| Compound | Space group | Case | lab value | Method | Remark | Result |
|---|---|---|---|---|---|---|
| trigonal Nb3Fe7CoAl | P3m1 | neutral missing Nb atom (VNb) (next to 12 Fe and 4 Nb), 36-atom supercell | - | r²SCAN | not the ground state | electronic density of states near the Fermi level (within about 0.4 eV) 0.719 states/eV per atom; spin polarization P close to the Fermi level 6.24 %; net spin magnetization integrated over the cell 46.28 μ_B; largest local magnetic moment (spin contribution) 2.547 μ_B |
| monoclinic Cd4HgTeSSe3 | Pm | - | - | HSE | doubtful: it includes the strain energy of another functional's geometry | excess enthalpy over a mechanical mixture of R3m Cd4HgS2Se3 and R3m Cd4HgTe2Se3 0.798 meV per atom |
| tetragonal Pd9CuBi2 | P4/mmm | - | - | vdW-DF3-opt2 | - | electronic density of states near the Fermi level (within about 0.4 eV) 0.686 states/eV per atom |
| rhombohedral In7Te10 | R32 | substitutional Ni impurity at the Te site (NiTe) (site 5 of 5), on 1 of 20 sublattice sites | - | HSE | - | calculated largest energy gap near the Fermi level 1.190 eV; calculated highest occupied to lowest unoccupied eigenvalue gap 1.190 eV |
| monoclinic Sr3Au2Sn2 | C2/m | neutral Au antisite on the Sn site (AuSn), 28-atom supercell | - | r²SCAN | - | electronic density of states near the Fermi level (within about 0.4 eV) 0.455 states/eV per atom |
| tetragonal Fe5CoPd2Ni2 | P4/mmm | - | - | HSE | doubtful: it includes the strain energy of another functional's geometry | enthalpy of formation -0.2 eV atom⁻¹ |
| β-MgMoO4 | - | substitutional Au impurity at the Mo site (AuMo) (site 1 of 2), on 1 of 4 sublattice sites | - | PBEsol+SOC | doubtful: the moment doesn't fit the electron count, so bands are partly filled on this k-mesh | net spin magnetization integrated over the cell 2.898 μ_B; largest local magnetic moment (spin contribution) 0.601 μ_B; maximum absolute m_orb over all atomic sites 0.025 μ_B |
| rhombohedral CdHgS2 | R3m | substitutional Cu impurity at the Hg site (CuHg), on 1 of 7 sublattice sites | - | GGA-PBEsol | - | calculated highest occupied to lowest unoccupied eigenvalue gap 0.000 eV |
| rhombohedral Cr2TiHf2N5 | R-3m | neutral missing Ti atom (VTi), 40-atom supercell | - | HSE | doubtful | net spin magnetization integrated over the cell 22 μ_B |
| stibnite Sb2S3 | - | substitutional Ge impurity at the Sb site (GeSb) (3-fold site), on 1 of 16 sublattice sites | - | HSE06+D3(BJ) | - | calculated highest occupied to lowest unoccupied eigenvalue gap 0.914 eV; net spin magnetization integrated over the cell 1 μ_B; largest local magnetic moment (spin contribution) 0.266 μ_B |
| orthorhombic Rb2CdPb | Cmcm | substitutional In impurity at the Pb site (InPb), on 1 of 8 sublattice sites | - | revPBE0 | doubtful | calculated largest energy gap near the Fermi level 0.981 eV; calculated highest occupied to lowest unoccupied eigenvalue gap 0.981 eV |
| LaF3 | P-3c1 | O substituting for F (next to 6 F and 3 La), 1 in 54 | undoped LaF3 (P-3c1): optical gap = 10.1 eV (295 K, synchrotron VUV absorption edge) | HSE | - | calculated largest energy gap near the Fermi level 5.000 eV; calculated highest occupied to lowest unoccupied eigenvalue gap 3.826 eV; net spin magnetization integrated over the cell 1 μ_B; largest local magnetic moment (spin contribution) 0.925 μ_B |